Computed values

formula	space group	case	method	mean atomic volume [Å^3/atom]	experimental value
orthorhombic PdAg₂O₂	Immm	at 8 GPa	PET-OMat-S (machine-learned potential)	13	PdAg2O2 (Immm) at ambient pressure: volume = 13.56 Å³/atom (diffraction)
orthorhombic CuPt₂Co	Pmmm	-	PBE	14	-